DFT results

When Ca4NiN3 [Amm2] is calculated with r²SCAN+rVV10, from the Fermi surface, the ⟨ω_p⟩ is 2.63 eV.

As measured, ZrB12 (Fm-3m) has a plasma energy of 5.5 eV (25 K, fit to reflectivity and ellipsometry). When ZrB₁₂ [Fm3̄m] is calculated with r²SCAN, from the Fermi surface, the ⟨ω_p⟩ is 6.67 eV.

We ran r²SCAN, from the Fermi surface on LiIrBe2 [Fm-3m] and found that its ⟨ω_p⟩ is 8.09 eV.

We ran r²SCAN+rVV10, from the Fermi surface on ordered V₅Ge₁.₅Si₁.₅ [Fmm2] and found that its ⟨ω_p⟩ is 1.84 eV.

When CaZn₂ [P6/mmm] is calculated with r²SCAN, from the Fermi surface, the ⟨ω_p⟩ is 6.44 eV.

When Sr₅Ag₆Te₂ [P3̄m1] is calculated with r²SCAN+rVV10, from the Fermi surface, the ⟨ω_p⟩ is 3.76 eV.

We ran r²SCAN, from the Fermi surface on CuW3O9 [P4/mmm] and found that its ⟨ω_p⟩ is 3.97 eV.

When Zr₆OsPb₂ [P6̄2m] is calculated with r²SCAN, from the Fermi surface, the ⟨ω_p⟩ is 3.31 eV.

When Li₈Pb₅ [I4/mmm] is calculated with r²SCAN, from the Fermi surface, the ⟨ω_p⟩ is 6.50 eV.

When NbIrSi [Pnma] is calculated with r²SCAN, from the Fermi surface, the ⟨ω_p⟩ is 1.85 eV.

When KNaBi2 [P4/mmm] is calculated with r²SCAN+rVV10, from the Fermi surface, the ⟨ω_p⟩ is 6.67 eV.

When NiAs-type ZrTe is calculated with PBE, from the Fermi surface, the ⟨ω_p⟩ is 2.66 eV.

We ran r²SCAN+rVV10, from the Fermi surface on HfNi₄As₂ [P4₂/mnm] and found that its ⟨ω_p⟩ is 3.41 eV.

When ThPd2H [I4/mmm] is calculated with r²SCAN+rVV10, from the Fermi surface, the ⟨ω_p⟩ is 3.97 eV.

When Pd₃Zn₄ [Immm] is calculated with r²SCAN+rVV10, from the Fermi surface, the ⟨ω_p⟩ is 6.74 eV.

When Th3PtCd5 [P-62m] is calculated with r²SCAN, from the Fermi surface, the ⟨ω_p⟩ is 2.01 eV.

When Mn2BiSb [P-6m2] is calculated with r²SCAN, from the Fermi surface, the ⟨ω_p⟩ is 4.46 eV.

When NbTeSe [P3m1] is calculated with r²SCAN, from the Fermi surface, the ⟨ω_p⟩ is 3.88 eV.

We ran r²SCAN, from the Fermi surface on antiperovskite Mn3PtN [Pm-3m] and found that its ⟨ω_p⟩ is 2.40 eV.

We ran r²SCAN+rVV10, from the Fermi surface on Nb2Au3Cd2 [I4/mmm] and found that its ⟨ω_p⟩ is 5.46 eV.

When Sr₄AlGe₃ [Pmm2] is calculated with r²SCAN, from the Fermi surface, the ⟨ω_p⟩ is 2.18 eV.

When antiperovskite SrPt₃P is calculated with r²SCAN, from the Fermi surface, the ⟨ω_p⟩ is 3.66 eV.

When Nb₅Sb₄ [I4/m] is calculated with r²SCAN, from the Fermi surface, the ⟨ω_p⟩ is 2.68 eV.

We ran r²SCAN, from the Fermi surface on YbRu₂As₂ [I4/mmm] and found that its ⟨ω_p⟩ is 3.42 eV.